Computed values

We ran r²SCAN on GeSiSn2 (P-4m2) (external pressure of 2 GPa) and found that its a is 4.252 Å, its lattice parameter c is 5.990 Å, its mass per unit volume is 5.185 g cm⁻³, its average nearest-neighbor distance ⟨d_NN⟩ is 2.593 Å, its shortest Ge–X distance (X in the first shell) is 2.615 Å and its largest Ge–ligand distance in the first coordination shell is 2.615 Å.

We ran r²SCAN on HfO6Pb2Ti (Cm) and found that its bulk elastic modulus is 120 GPa.

When vanadium metal (Im-3m) (+0.75% [111] uniaxial strain) is calculated with TASK (remark: doubtful: the average over energy may be far from the value at the Fermi level itself, and can even change the other way), the density of states within about 0.2 eV of the Fermi energy is 1.602 states/eV per atom.

When TlPbGaF6 (P3) is calculated with r²SCAN, the elastic tensor component C13 is 9.59 GPa, the elastic tensor component C33 is 15.33 GPa, the elastic tensor component C44 is 13.95 GPa, the Poisson's ratio ν_H in the Hill approximation is 0.233, the longitudinal acoustic velocity (polycrystalline average) is 2.301 km s⁻¹ and the isotropic aggregate V_S is 1.357 km s⁻¹.

When Al3Bi2GaP2 (R3m) (biaxially strained by +1.5% in the (0001) plane) is calculated with LDA, the calculated E_g is 0.0 eV.

We ran GGA-PBEsol on CdSSe3Te2Zn5 (Cm) and found that its hole eff. mass (directional harmonic avg.) is 0.240 m₀, its arithmetic mean of the Voigt and Reuss shear moduli is 23.86 GPa, its Young's modulus (Voigt–Reuss–Hill average) is 62.93 GPa, its highest zone-center phonon frequency of the computed cell is 298.4 cm-1, its enthalpy of mixing ΔH_mix from the Cm end members CdZn5SSe5 and CdZn5STe5 is 11.19 meV/atom and its Poisson's ratio ν_H in the Hill approximation is 0.319.

When PbRb2S3SeTh (Pm) is calculated with r²SCAN, the atomic volume is 31 Å³/atom.

When Fe4HfSi3 (P4/mmm) (biaxially strained by -2% in the (001) plane) is calculated with PBEsol+DMFT, the maximum dynamically screened moment of a d shell in the paramagnetic state is 0.125 μB, the largest instantaneous d-electron local moment is 1.588 μB and the effective mass enhancement is 1.328.

We ran WC on O4Zr3 (I4/mmm) and found that its density of states within about 0.2 eV of the Fermi energy is 0.212 states/eV per atom.

We ran GGA-PBEsol on AlGa3P2Sb2 (C2) and found that its hole eff. mass (directional harmonic avg.) is 0.167 m₀, its arithmetic mean of the Voigt and Reuss shear moduli is 39.46 GPa, its Young's modulus (Voigt–Reuss–Hill average) is 98.88 GPa, its highest zone-center phonon frequency of the computed cell is 419.8 cm-1, its enthalpy of mixing ΔH_mix from the I-42d end members Al2PSb and Ga2PSb is 2.695 meV/atom and its Poisson's ratio ν_H in the Hill approximation is 0.253.

When alpha-ZnP2 (P43212) is calculated with LDA, the calculated E_g is 1.4 eV. As measured, it has a band gap of 2.14 eV (300 K, indirect absorption edge).

When Mn4TaZr (F-43m) is calculated with SevenNet-l3i5 (machine-learned potential), the atomic volume is 14 Å³/atom.

We ran HSE on SrMg3S4 (P4/mmm) and found that its calculated E_g is 3.2 eV.

We ran r²SCAN on Cs2Sr2PAs (P4mm) and found that its calculated E_g is 1.5 eV.

We ran MN15 on InGaBP3 (P3m1) (+1% biaxial strain in the (0001) plane, other dimensions held) and found that its calculated direct band gap is 2.456 eV.

When GaIr2V (Fm-3m) is calculated with GGA-PBEsol, the magnetic moment per atom is 0.5 μ_B/atom.